Calculated properties

crystal  symmetry  functional  remark  result  measured
Sr6YGa(BO3)6  R-3  HSE06  -  calculated least direct gap 6.60 eV; calculated band gap with spin-orbit coupling 6.53 eV  -
CsRb2HgH5  I4/mcm  r²SCAN  -  electron density of states mass 1.5 m_e; effective density of conduction states at 300 K 4.6e+19 per cm³; distance to the next conduction band 0.00 eV; hole mass 1.1 m_e; hole density of states mass 1.1 m_e; effective density of valence states at 300 K 3.1e+19 per cm³  -
La2AuZn4Al3  P-4m2  r²SCAN  -  width of hyperbolic range 0.00 eV; mean interband ε2 from 800 to 2500 nm 31  -
Rb3NaCe3S8  R-3m  r2SCAN+rVV10  -  energy above hull 68 meV/atom; cohesive energy 4.56 eV/atom; density 3.60 g/cm³  -
SnBr2  Pnma  r2SCAN+rVV10  -  elastic constant (C11) 19.9 GPa; elastic constant (C12) 11.6 GPa; elastic constant (C13) 14.0 GPa; elastic constant (C22) 35.3 GPa; elastic constant (C23) 9.6 GPa; elastic constant (C33) 21.1 GPa  -
YRh4Ag  F-43m  r²SCAN  -  interband ε2 (3 eV) 14; interband ε2 (5 eV) 7.8  -
GdNiP  P63/mmc  r²SCAN  -  shear modulus 65.3 GPa; Young's modulus 167 GPa; Poisson ratio 0.28; density 7.92 g/cm³; hydrostatic bulk modulus 125 GPa; universal anisotropy index 0.14  -
LaNiCuGaSn  P4/nmm  r²SCAN  -  electrons per atom (filled shells, Sn 5s) 1.4; band centre from the Fermi level (filled shells, Sn 5s) -7.59 eV; electrons per atom (filled shells, Sn 5p) 3.1; band centre from the Fermi level (filled shells, Sn 5p) -2.53 eV  -
Hg3SbBr3  Pm  HSE06  -  calculated band gap 1.1 eV  -
CrRh3Zn2  Cmmm  r²SCAN  -  elastic constant (C11) 346 GPa; elastic constant (C12) 91.4 GPa; elastic constant (C13) 166 GPa; elastic constant (C22) 344 GPa; elastic constant (C23) 164 GPa; elastic constant (C33) 274 GPa  -
Ca8ZnSn2  C2/m  r²SCAN  -  elastic constant (C44) 24.6 GPa; elastic constant (C55) 8.0 GPa; elastic constant (C66) 27.1 GPa; elastic constant (C15) -6.5 GPa; elastic constant (C25) 2.0 GPa; elastic constant (C35) -3.0 GPa  -
C5HN7  P21/c  HSE06  -  calculated band gap 3.7 eV  -
AuNbF10  P-1  r2SCAN+rVV10 shifted to the HSE06 gap  -  onset of direct absorption at 1 per μm 4.18 eV; calculated onset above band gap 0.24 eV; onset of direct absorption at 10 per μm 5.23 eV; direct absorption at 589 nm 0.00 per μm; efficiency of an ideal solar cell 0.5 μm thick by direct absorption 0.0 %  -
Cu2CoO3  Pmmn  HSE06  -  calculated least direct gap 3.33 eV  Cu2CoO3 (Pmmn): band gap 1.34 eV (nanostructure, diffuse reflectance)
SrCuO2(O2)  P-1  r2SCAN shifted to the HSE06 gap  -  onset of direct absorption at 1 per μm 2.84 eV; calculated onset above band gap 0.09 eV; onset of direct absorption at 10 per μm 2.87 eV; direct absorption at 589 nm 0.00 per μm; efficiency of an ideal solar cell 0.5 μm thick by direct absorption 6.3 %  -
AuInSnS3  Cmcm  r²SCAN  -  electron density of states mass 0.91 m_e; effective density of conduction states at 300 K 2.2e+19 per cm³; distance to the next conduction band 0.26 eV; hole mass 0.47 m_e; hole density of states mass 0.85 m_e; effective density of valence states at 300 K 2e+19 per cm³  -
ScAg2Au8  C2/m  r²SCAN  -  elastic constant (C46) 0.1 GPa  -
MgV4O8F4  P1  r2SCAN+U  -  mean Bader basin volume (Mg) 4.8 Å³; mean Bader basin volume (V) 7.1 Å³; mean Bader basin volume (O) 14.8 Å³; mean Bader basin volume (F) 14.2 Å³  -
Au8GaAl2  C2/m  r²SCAN  -  volume 17 Å³ per atom  -
YPt2Zn5  Immm  r²SCAN  -  absorption of a small sphere in water (400 to 700 nm) 20 μm²/μm³; absorption of a small sphere in water (700 to 1350 nm) 3.4 μm²/μm³  -
Ir3PtB3  R-3  r²SCAN  metallic, and in good metals electrons carry most of the heat  bulk over shear modulus 3.36; longitudinal sound speed 4.58 km/s; transverse sound speed 2.11 km/s; mean sound speed 2.38 km/s; Debye temperature 306 K; minimum lattice thermal conductivity 0.92 W/(m K)  -
Zr5RhCu4  P4/mmm  r²SCAN  -  net moment 0.0 μB per atom  -
LaZrNi2As2  P-3m1  r²SCAN  -  energy of formation -1.1 eV per atom  -
Ca5Pb3  P63/mcm  r²SCAN  -  permittivity at 633 nm (ε1) 3.5; permittivity at 633 nm (ε2) 16  -
YCdInS4  Imma  r²SCAN  -  energy of formation -1.4 eV per atom  -
Ba4Th3PuN8  R-3m  r²SCAN  -  volume 19 Å³ per atom  -
Sc2RuAg  P4/mmm  r²SCAN  -  states at the Fermi level per eV per atom of its element (Sc 3d) 0.46; states at the Fermi level per eV per atom of its element (Ru 4d) 0.22; states at the Fermi level per eV per atom of its element (Ag 4d) 0.048  -
CsAgZnS2  Cmme  r2SCAN+rVV10  -  mean Bader basin volume (Cs) 36.1 Å³; mean Bader basin volume (Ag) 22.4 Å³; mean Bader basin volume (Zn) 12.7 Å³; mean Bader basin volume (S) 28.5 Å³  -
stannite-type Cu2MgSnS4  -  r²SCAN  -  bulk over shear modulus 2.69; longitudinal sound speed 5.16 km/s; transverse sound speed 2.57 km/s; mean sound speed 2.88 km/s; Debye temperature 313 K; minimum lattice thermal conductivity 0.76 W/(m K)  -
CrIrBr6  C2  HSE06  -  calculated least direct gap 2.45 eV; calculated band gap with spin-orbit coupling 2.27 eV  -
C32H22As2N4O2  P-1  HSE06  -  calculated least direct gap 3.93 eV; calculated band gap with spin-orbit coupling 3.92 eV  -
Y10Al3Sb3  P-62m  r²SCAN  -  mean Bader basin volume (Y) 20.2 Å³; mean Bader basin volume (Al) 38.4 Å³; mean Bader basin volume (Sb) 40.7 Å³  -